Task: estimate the DFT-HSE06 result for SrMg2O3 (P-3m1).
Answer: calculated smallest valence-to-conduction band separation at the same k-point 5.21 eV

In the lab, MgB9N (R-3m) shows a density of 2.57 g/cm³ (trigonal, X-ray density from lattice parameters).
Q: What does DFT-HSE06 give for rhombohedral MgB₉N (#166)?
A: The calculated smallest valence-to-conduction band separation at the same k-point is 2.45 eV, the density is 2.62 g/cm3 and the E_hull (compound itself excluded from the hull) is -64 meV/atom.

Task: estimate the DFT-HSE06 result for rhombohedral NaRhSe₂ (#166).
Answer: calculated smallest valence-to-conduction band separation at the same k-point 1.82 eV and calculated band-gap energy (incl. SOC) 1.48 eV

Task: estimate the DFT-HSE06 result for orthorhombic ZnBe₂Te₃ (#44).
Answer: calculated smallest valence-to-conduction band separation at the same k-point 2.89 eV, calculated band-gap energy (incl. SOC) 2.35 eV, density 5.29 g/cm3 and E_hull (compound itself excluded from the hull) 15 meV/atom

Task: estimate the DFT-HSE06 result for cubic YNiSb (#216).
Answer: calculated smallest valence-to-conduction band separation at the same k-point 1.54 eV

Experiment gives LiNb3O8 (P21/c) a band gap of 3.71 eV (powder, diffuse reflectance).
Q: What does DFT-HSE06 give for monoclinic lithium triniobate (#14)?
A: The calculated smallest valence-to-conduction band separation at the same k-point is 4.78 eV, the density is 5.00 g/cm3 and the E_hull (compound itself excluded from the hull) is -2 meV/atom.

Q: What does DFT-r2SCAN give for Mg6NiO8 (Cmmm)?
A: The calculated smallest valence-to-conduction band separation at the same k-point is 1.68 eV.

Task: estimate the DFT-HSE06 result for monoclinic Cu₂Al₂Se₃S (#5).
Answer: calculated smallest valence-to-conduction band separation at the same k-point 2.46 eV, density 4.43 g/cm3 and E_hull (compound itself excluded from the hull) 5 meV/atom